Simulation summary

Compound; Space group; System; Method; Remark; Atomic volume [Å^3/atom]; experiment
BaHSb; P1, #1; +1.5% biaxial strain in the (010) plane; SevenNet-0 (machine-learned potential); -; 30; -
Fe4Ni3; I4/mmm, #139; -; MACE-MPA-0 (machine-learned potential); -; 12; -
NV; I4_1md, #109; -; r2SCAN+rVV10; -; 8; NV (Fm-3m): volume = 8.79 Å³/atom (diffraction)
AlAsGaP; P3m1, #156; -1.5% biaxial strain in the (0001) plane; PET-MAD-S 1.6 (machine-learned potential); -; 21; -
ordered AlAs0.75Sb0.25; P-4m2, #115; -; r2SCAN; -; 24; -
GaSb; -; -0.8% biaxial strain in the (001) plane; r2SCAN; -; 29; -
Ge4SSeSn4Te6; Pm, #6; -; r2SCAN; -; 29; -
Cr6Ge6Zr; P6/mmm, #191; -2.25% uniaxial strain along [0001]; r2SCAN; -; 14; -
GeI3; R-3, #148; +3% biaxial strain in the (10-10) plane; PBEsol+D3; -; 41; -
CCoScSi; Pmc2_1, #26; -; MACE-MPA-0 (machine-learned potential); -; 13; -
ordered Ta0.25Nb0.75N; P2_1/m, #11; at 12 GPa; r2SCAN; doubtful: the cell's symmetry or starting geometry may have kept it from a lower structure; 10; -
CaLa2SiO6; R-3; -; N12; -; 12; -
Mn3Zn11; Immm, #71; -1% biaxial strain in the (001) plane; PBEsol; -; 14; -
HRhS2; Pmn21; -1.6% biaxial strain in the (010) plane; PET-MAD-S 1.6+D3(BJ) (machine-learned potential); -; 16; -
CuInMg2Se4; I-4, #82; at 6 GPa; PET-OMAD-S (machine-learned potential); -; 23; -
CoNiSi2; Pmc21; +0.5% biaxial strain in the (001) plane; PBEsol; -; 12; -